Calculated properties

Formula & Symmetry & Case & Functional & V/N [Å³/atom] & expt. \\
\hline
AlGaNAs & P1 & - & r²SCAN & 16 & - \\
α-cesium lead bromide & - & (111) biaxial strain, ε = -1% & AM05 & 42 & unstrained CsPbBr3 (Pm-3m): volume = 40.45 Å³/atom (diffraction) \\
CuInO$_{3}$ & R3m, no. 160 & - & PBEsol & 11 & - \\
HfTi$_{3}$CN$_{3}$ & Amm2, no. 38 & - & r²SCAN & 10 & - \\
Ga$_{2}$Al$_{2}$AsP$_{3}$ & Fmm2, no. 42 & - & SevenNet-l3i5 (machine-learned potential) & 21 & - \\
RuIrCo & Imm2, no. 44 & - & PBE & 13 & - \\
3R-tungsten disulfide & - & (0001) biaxial strain, ε = -1.5% & PBEsol+D3(BJ) & 16 & unstrained WS2 (R3m): volume = 17.74 Å³/atom (diffraction) \\
Pb$_{2}$HfTiO$_{6}$ & I4mm, no. 107 & - & PET-OMAD-S+D3(BJ) (machine-learned potential) & 13 & - \\
TiCl$_{4}$ (titanium tetrachloride) & C2/c, no. 15 & - & optB88-vdW & 24 & TiCl4 (P21/c): volume = 29.62 Å³/atom (150 K, diffraction) \\
Cu$_{2}$Al$_{2}$SbPCl$_{2}$ & C2, no. 5 & (100) biaxial strain, ε = +1.6% & PET-OMat-S (machine-learned potential) & 26 & - \\
WPdGe & P-62m & - & LDA & 15 & - \\
Pt$_{2}$Cu$_{3}$Al$_{3}$ & P-6m2, no. 187 & - & LDA & 14 & - \\
In$_{4}$N$_{2}$PAs & I-42m, no. 121 & - & r²SCAN & 21 & - \\
matlockite (PbFCl) & P4/nmm, no. 129 & - & r²SCAN & 20 & volume = 20.31 Å³/atom (diffraction) \\
Sr$_{2}$NbSnO$_{6}$ & P4/mmm, no. 123 & - & BLYP & 15 & - \\
PbZr$_{3}$O$_{4}$Cl$_{6}$ & Fm-3m, no. 225 & at a pressure of 12 GPa & PBEsol & 15 & - \\
SiGe & Cm & +1.5% uniaxial strain along [100] & LDA & 21 & - \\
beta′-AgZn & Pm-3m, no. 221 & (001) biaxial strain, ε = -2.25% & PBE & 16 & unstrained AgZn (Pm-3m): volume = 15.72 Å³/atom (diffraction) \\
InGaAl2Sb4 & P1 & Cm chemical order, 54% hetero-pairs & PBE & 32 & - \\
cotunnite-type strontium hydride & Pnma, no. 62 & - & MACE-MPA-0 (machine-learned potential) & 15 & volume = 14.93 Å³/atom (293 K, diffraction) \\
InGa$_{4}$As$_{2}$Sb$_{3}$ & R3m, no. 160 & - & PET-OMat-S (machine-learned potential) & 29 & - \\
Sb$_{4}$FeAl$_{7}$O$_{18}$ & P2, no. 3 & - & PBE+U & 12 & - \\
PtTe & P4$_{2}$/mmc, no. 131 & - & SCAN & 26 & PtTe (P63/mmc): volume = 19.93 Å³/atom (diffraction) \\
orthorhombic tridymite (silica) & C222$_{1}$, no. 20 & uniaxial [010] strain of +3% & PBE & 16 & unstrained SiO2 (C2221): volume = 15.08 Å³/atom (diffraction) \\